Computed values

crystal; symmetry; theory; remark; a-axis lattice constant [Å]; unit cell dimension b [Å]; c lattice constant [Å]; observed
CrC6O6; Pnma, orthorhombic; revPBE+D3; D3 may have made this false; 11.674; 11.061; 6.277; a = 11.769, b = 11.092, c = 6.332 Å (diffraction, on the paper's own axes)